Calculated properties

We ran r²SCAN on TiCo2Al2 (I4/mmm, #139) and found that its near-Fermi-level density of states (DOS, window half-width ≈ 0.4 eV) is 0.780 states/eV per atom, its spin polarization near the Fermi level is -40.79 % and its maximum spin magnetic moment on a single atom is 1.615 Bohr magnetons.

When Sr3Fe2PbO9 (P-3m1, #164) is calculated with LAK, the near-Fermi-level density of states (DOS, window half-width ≈ 0.4 eV) is 0.104 states/eV per atom, the spin polarization near the Fermi level is 74.26 % and the maximum spin magnetic moment on a single atom is 3.542 Bohr magnetons.

When the Ta_{Co} defect in Co3Si (P63/mmc, #194) (1 in 18) is calculated with r²SCAN, the substitution energy is -0.13 eV.

We ran r2SCAN+rVV10 on RhPCl2 (P3m1, #156) and found that its E_form is -0.98 eV atom⁻¹.

We ran GGA-PBEsol on HfTi4C2N3 (C2/m) and found that its near-Fermi-level density of states (DOS, window half-width ≈ 0.4 eV) is 0.323 states/eV per atom.

We ran r²SCAN on the Al_{Ga} defect in Ga6Ge5 (R-3c, #167) (1 in 36) and found that its cell length a is 11.50 Å, its length of lattice vector c is 11.58 Å, its ⟨dNN⟩ (dopant site, 5-fold coordination) is 2.606 Å and its atomic volume change ΔΩ/Ω0 is -0.019 %.

We ran PET-OMat-S (machine-learned potential) on Co5Pt2Pd (R3m, #160) and found that its compression modulus is 191 GPa.

We ran LDA on the (11-20) surface of LaAlWO6 (P312) (10.1 Å film) and found that its ionization energy is 7.33 eV.

We ran sX-LDA on GaAl2N3 (10-10) (P31m, #157) (9.4 Å film) and found that its calculated smallest direct gap is 3.385 eV. In the lab, GaAl2N3 (alloy, P63mc) shows a band gap of 4.87 eV (film, optical transmittance and reflectance).

When W substituting for V in Cd2InVAs4 (I-4) (1 in 4) is calculated with GGA-PBEsol, the substitution energy is 1.00 eV.

When a neutral Nb vacancy in Ta6Nb (R-3) (35-atom cell) is calculated with r²SCAN, the average nearest-neighbor outward relaxation at the defect site is -0.136 Å and the max. displacement of host atoms is 0.143 Å.

When BaIrO5 (010) (P-1, #2) (11.6 Å film) is calculated with MS-PBEl (remark: doubtful: it includes the strain energy of another functional's geometry), the surface energy is 0.27 J/m^2.